We ran r2SCAN on Zr3TiO6Te2 (Pm) and found that its formation energy is -2.80 eV per atom.

When SnPb5C4Ge2 (P3m1) is calculated with LAK, the density of states within about 0.4 eV of the Fermi level is 0.214 states/eV per atom.

When α-Mg3Bi2 is calculated with PBEsol (remark: doubtful), the elastic constant C44 is 15.04 GPa, the Poisson's ratio (Hill average) is 0.322, the longitudinal speed of sound in a polycrystal is 3.260 km/s, the transverse speed of sound in a polycrystal is 1.672 km/s and the elastic Debye temperature is 183.3 K. Experiment gives it a longitudinal speed of sound of 3.12 km/s (polycrystal, resonant ultrasound spectroscopy), a transverse speed of sound of 1.52 km/s and a Debye temperature of 175 K (single crystal, calorimetric, T^3 term of low-temperature heat capacity).

We ran PBE on Ni3Fe (R-3m) and found that its volume is 11.1 Å³ per atom. When Ni3Fe (Pm-3m) is measured, the volume is 11.14 Å³/atom (diffraction).

We ran r2SCAN on TaWMo2 (P2/m) and found that its shortest distance from Mo to its first shell of neighbours is 2.746 Å and its longest distance from Mo to its first shell of neighbours is 2.777 Å.

When a nanosheet of ordered Hf0.5Zr0.5Se2 (in-plane uniaxial ε = -2.4%, ⊥ shortest lattice translation) is calculated with MACE-MPA-0+D3(BJ) (machine-learned potential), the energy relative to the unstrained cell is 5.054 meV/atom and the uniaxial stress, positive in tension is -1.664 N/m.

When HgZnTe2 (P-4m2) is calculated with PBE, the volume is 33.0 Å³ per atom.

We ran PET-OMat-S (machine-learned potential) on MnNi2 (P-3m1) and found that its bulk modulus is 178 GPa.

We ran SCAN on Ti3VO8 (C2/m) and found that its net magnetic moment is 0.08 μB per atom.

We ran PBEsol on ZrTi5N6 (C2/m) (+2.4% [010] uniaxial strain, lateral dimensions fixed) and found that its mean distance to the nearest neighbour is 2.091 Å, its shortest distance from Zr to its first shell of neighbours is 2.193 Å and its longest distance from Zr to its first shell of neighbours is 2.211 Å.

We ran PBEsol on KLiNb2O6 (R3) and found that its formation energy is -2.57 eV per atom.

When polar orthorhombic ZrO2 is calculated with r2SCAN, the hole mass (harmonic mean over directions) is 1.931 m_e.

When B2 TiRu (Pm-3m) is calculated with PET-OMat-S (machine-learned potential) (remark: without LO-TO splitting), the highest zone-center phonon frequency is 214 cm⁻¹.

We ran PBE on CuAu-ordered GaP0.5As0.5 (under biaxial strain of +1.6% in the (001) plane, other dimensions fixed) and found that its mean distance to the nearest neighbour is 2.447 Å, its shortest distance from Ga to its first shell of neighbours is 2.432 Å and its longest distance from Ga to its first shell of neighbours is 2.491 Å.

When AlN (Fm-3m) (under biaxial strain of -3% in the (001) plane, other dimensions fixed) is calculated with PBEsol, the calculated smallest direct gap is 6.448 eV. Experimentally, AlN (F-43m) has a smallest direct gap of 5.93 eV (film, spectroscopic ellipsometry).

When Hg3S2Se (P3m1) (under 2 GPa) is calculated with PBE, the lattice constant a is 4.246 Å, the lattice constant c is 10.43 Å, the density is 7.596 g/cm³, the mean distance to the nearest neighbour is 2.580 Å, the shortest distance from Hg to its first shell of neighbours is 2.552 Å and the longest distance from Hg to its first shell of neighbours is 2.674 Å.

We ran rVV10 on GeSc2Se2Te2 (R3m) (biaxially strained by +2% in the (0001) plane) and found that its lattice constant a is 4.071 Å, its lattice constant c is 40.81 Å, its density is 4.896 g/cm³, its mean distance to the nearest neighbour is 2.795 Å, its shortest distance from Ge to its first shell of neighbours is 2.799 Å and its longest distance from Ge to its first shell of neighbours is 2.799 Å.

When GaGe (F-43m) is calculated with PBE, the density of states within about 0.2 eV of the Fermi level is 0.578 states/eV per atom and the mean Fermi velocity is 7.636 10⁵ m/s.

We ran PBE on Cd2STe (R3m) (+1% uniaxial strain along [1-100]) and found that its volume is 31.5 Å³ per atom.

We ran r2SCAN on trigonal Te (P3121) (-1% biaxial strain in the (0001) plane) and found that its calculated band gap is 0.42 eV. Measurements on unstrained Te (hexagonal, P3121) find a band gap of 0.33 eV.

We ran PBEsol on Ni (I4/mmm) and found that its density is 9.299 g/cm³, its mean distance to the nearest neighbour is 2.399 Å, its lattice constant a is 2.895 Å, its lattice constant c is 2.501 Å and its shortest distance from Ni to another atom is 2.399 Å. Experimentally, Ni (Fm-3m) has a density of 8.91 g/cm³ (300 K, bulk).

We ran RPBE on a nanosheet of Mo2VS4Se2 (remark: doubtful) and found that its work function is 5.31 eV.

We ran r2SCAN on Y2TaNbO8 (C2) and found that its lattice constant a is 7.030 Å, its lattice constant b is 10.98 Å, its lattice constant c is 5.076 Å, its density is 6.523 g/cm³, its mean distance to the nearest neighbour is 1.959 Å and its β of the conventional cell is 131.1 °.

When Fe2Ni (P-3m1) (biaxially strained by -1% in the (0001) plane) is calculated with EAM (force field), the volume is 11.3 Å³ per atom.